{"compound": "KV2Br6", "space_group": "P-31m", "system": "spins ferromagnetic", "method": "GGA-PBEsol", "D(E) averaged from about 0.4 eV below to about 0.4 eV above E_F [states/eV per atom]": 0.687, "spin polarization near the Fermi level [%]": 100, "largest on-site spin moment [μB]": 2.179}
{"compound": "ordered Zr0.5Ti2.5S4", "space_group": "#65", "system": "+3% [001] uniaxial strain", "method": "GFN1-xTB (tight binding)", "D(E) averaged from about 0.4 eV below to about 0.4 eV above E_F [states/eV per atom]": 2.969}
{"compound": "C6H3F5O3Se", "space_group": "P-1", "system": "at 1 GPa", "method": "PBEsol+D3", "calculated energy band gap [eV]": 3.1}
{"compound": "Ba3NiO4", "space_group": "R-3c", "method": "r²SCAN", "calculated energy band gap [eV]": 1.1}
{"compound": "MoN4Sc3", "space_group": "#13", "method": "PET-OMat-S (machine-learned potential)", "volume [Å³/atom]": 11}
{"compound": "O8SrZn7", "space_group": "#156", "method": "GGA-PBEsol", "m_e* [mₑ]": 0.16}
{"compound": "1T-ZrSe2", "space_group": "P-3m1", "method": "HSE", "calculated energy band gap [eV]": 1.0, "observed": "band gap 1.12 eV (single crystal, optical absorption)"}
{"compound": "Os2Y", "space_group": "#227", "method": "PBEsol+SOC", "D(E) averaged from about 0.2 eV below to about 0.2 eV above E_F [states/eV per atom]": 0.944}
{"compound": "Al4IrPt3Sr2", "space_group": "#115", "method": "GGA-PBEsol", "remark": "without LO-TO splitting", "ω_max(Γ) [cm⁻¹]": 347}
{"compound": "AuInO2", "space_group": "#166", "method": "GGA-PBEsol", "mass density [g/cc]": 9.733, "mean nearest-neighbour distance [Å]": 2.072, "unit cell dimension a [Å]": 3.313, "c [Å]": 18.51, "mean In-site bond distance (CN = 6) [Å]": 2.182}
{"compound": "InMo3O9", "space_group": "#183", "system": "+3.6% strain along the [0001] axis, no transverse cell relaxation", "method": "r²SCAN-L", "magnetization M [μ_B/atom]": 0.1}
{"compound": "FeCo2Ni", "space_group": "I-4m2", "system": "+0.8% biaxial strain in the (001) plane", "method": "SevenNet-0 (machine-learned potential)", "volume [Å³/atom]": 11}
{"compound": "As4GaIn5N2", "space_group": "#8", "system": "(010)-plane biaxial strain: -1%", "method": "r²SCAN", "largest As–ligand distance in the first coordination shell [Å]": 2.785, "lattice strain Δd/d_0 of the (010) planes [%]": 1.050}
{"compound": "MoTa4", "space_group": "#87", "method": "r²SCAN", "D(E) averaged from about 0.2 eV below to about 0.2 eV above E_F [states/eV per atom]": 0.980}
{"compound": "Co3CuNb8", "space_group": "#21", "method": "PET-OMat-S (machine-learned potential)", "G_Hill [GPa]": 60.54, "E_Hill [GPa]": 164.2, "Poisson's ratio ν_H in the Hill approximation": 0.356, "longitudinal sound velocity v_l (polycrystalline) [km s⁻¹]": 5.604, "transverse elastic wave velocity in the polycrystal [km s⁻¹]": 2.651, "θ_D from the mean sound velocity [K]": 353.9}
{"compound": "AuPd5Sn3", "space_group": "#193", "method": "GGA-PBEsol", "volume [Å³/atom]": 17}
{"compound": "Pt2Sn3", "space_group": "#11", "system": "(010)-plane biaxial strain: +3%", "method": "BEEF-vdW", "D(E) averaged from about 0.2 eV below to about 0.2 eV above E_F [states/eV per atom]": 0.408, "energy difference ΔE with respect to the unstrained lattice [meV per atom]": 10.08, "average in-plane stress (tensile positive) [GPa]": 2.192}
{"compound": "Al4NiRh2", "space_group": "#166", "system": "(0001)-plane biaxial strain: -4.5%, cell clamped out of plane", "method": "GGA-PBEsol", "D(E) averaged from about 0.2 eV below to about 0.2 eV above E_F [states/eV per atom]": 0.246, "energy difference ΔE with respect to the unstrained lattice [meV per atom]": 79.43, "average in-plane stress (tensile positive) [GPa]": -22.32}
{"compound": "MoSiTa", "space_group": "#189", "method": "GGA-PBEsol", "volume [Å³/atom]": 15}
{"compound": "C16H4I4Sb4", "space_group": "#2", "system": "at p = 1.5 GPa", "method": "r²SCAN+D3(BJ)", "volume [Å³/atom]": 17}
{"compound": "MnFe6Ge6", "space_group": "Immm", "method": "GGA-PBEsol", "D(E) averaged from about 0.4 eV below to about 0.4 eV above E_F [states/eV per atom]": 0.858, "spin polarization near the Fermi level [%]": -51.07, "largest on-site spin moment [μB]": 3.471}
{"compound": "Lu4O14Sn3Zr", "space_group": "#166", "method": "MACE-MPA-0 (machine-learned potential)", "remark": "without LO-TO splitting", "ω_max(Γ) [cm⁻¹]": 741}
{"compound": "Mn2NiPd3", "space_group": "#12", "method": "AM05", "D(E) averaged from about 0.2 eV below to about 0.2 eV above E_F [states/eV per atom]": 0.723, "spin polarization near the Fermi level [%]": -21.39, "largest on-site spin moment [μB]": 3.708}
{"compound": "Al2S2Se3Zn2", "space_group": "#164", "method": "rev-vdW-DF2", "hole effective mass m_h* harmonically averaged over directions [mₑ]": 0.456}